Calculated properties

Calculations on B$_2$Hf$_2$Nb (space group P4/mbm) with DFT (r2SCAN) yield an average volume per atom of 13.9 A^3/atom.

Calculations on Ba2InBiO (space group P21/m) with r2SCAN+rVV10 yield an average volume per atom of 32.8 A^3/atom.

With DFT (r2SCAN), we obtain for FeIrMnTa (space group F$\bar{4}$3m) an average volume per atom of 14.2 A^3/atom.

Calculations on TlNO3-III (space group Pnma) with DFT (r2SCAN) yield an average volume per atom of 15.1 A^3/atom. Measurements on it find a volume of 15.61 Å³/atom (300 K, diffraction).

With DFT (r2SCAN), we obtain for AsCuO$_4$Rb$_2$ (space group P2$_1$/m) an average volume per atom of 18.9 A^3/atom.

With r2SCAN+rVV10, we obtain for Rb$_3$Sb$_2$TbTe$_6$ (space group C2/m) an average volume per atom of 37.0 A^3/atom.

Calculations on Mg$_5$Na$_2$O$_{16}$P$_4$ (space group P$\bar{1}$) with DFT (r2SCAN) yield an average volume per atom of 11.2 A^3/atom. Experiment gives it a volume of 11.21 Å³/atom (297 K, diffraction).

Calculations on AuPdScZn (space group F$\bar{4}$3m) with DFT (r2SCAN) yield an average volume per atom of 16.5 A^3/atom.

With r2SCAN+rVV10, we obtain for P$_2$RbS$_6$Sb (space group P2$_1$) an average volume per atom of 25.4 A^3/atom.

Calculations on Co$_3$Cu$_2$MnO$_8$ (space group P4$_3$32) with r2SCAN+U yield an average volume per atom of 9.5 A^3/atom.

With DFT (r2SCAN), we obtain for Hf$_3$Mn$_8$Mo (space group P1) an average volume per atom of 15.2 A^3/atom.

With DFT (r2SCAN), we obtain for Ti2Fe3Sn (space group P63/mmc) an average volume per atom of 14.9 A^3/atom.

With DFT (r2SCAN), we obtain for Ru3Al2Si3 (space group P-1) an average volume per atom of 13.9 A^3/atom.

Calculations on Ag$_3$CaSb$_2$ (space group Immm) with DFT (r2SCAN) yield an average volume per atom of 23.5 A^3/atom.

With DFT (r2SCAN), we obtain for AgAl$_3$Ca$_3$Ge$_2$ (space group P$\bar{6}$2m) an average volume per atom of 21.0 A^3/atom.

Calculations on CdTe (space group Pmmn) with r2SCAN+rVV10 yield an average volume per atom of 34.3 A^3/atom. In the lab, CdTe (F-43m) shows a volume of 34.01 Å³/atom (diffraction).

With DFT (r2SCAN), we obtain for MgZn$_7$ (space group Fm$\bar{3}$m) an average volume per atom of 15.1 A^3/atom.

Calculations on Sr4RhCuZn2 (space group P-6m2) with r2SCAN+rVV10 yield an average volume per atom of 32.1 A^3/atom.

Calculations on CoLaNaO$_6$W (space group P2$_1$) with r2SCAN+U yield an average volume per atom of 12.1 A^3/atom.

Calculations on C12H16F6N2O4V2 (space group P-1) with r2SCAN+rVV10 yield an average volume per atom of 9.2 A^3/atom. When it is measured, the volume is 9.29 Å³/atom (93 K, diffraction).

With r2SCAN+rVV10, we obtain for C$_{20}$H$_{16}$F$_8$I$_4$O$_4$ (space group P$\bar{1}$) an average volume per atom of 12.4 A^3/atom.

Calculations on F$_6$KRbRe (space group P$\bar{3}$1c) with DFT (r2SCAN) yield an average volume per atom of 17.8 A^3/atom.

Calculations on C$_7$H$_4$CuNS$_2$ (space group I$\bar{4}$) with r2SCAN+rVV10 yield an average volume per atom of 12.4 A^3/atom.

With r2SCAN+rVV10, we obtain for C$_{14}$H$_{12}$CdO$_8$S (space group P2/c) an average volume per atom of 10.0 A^3/atom.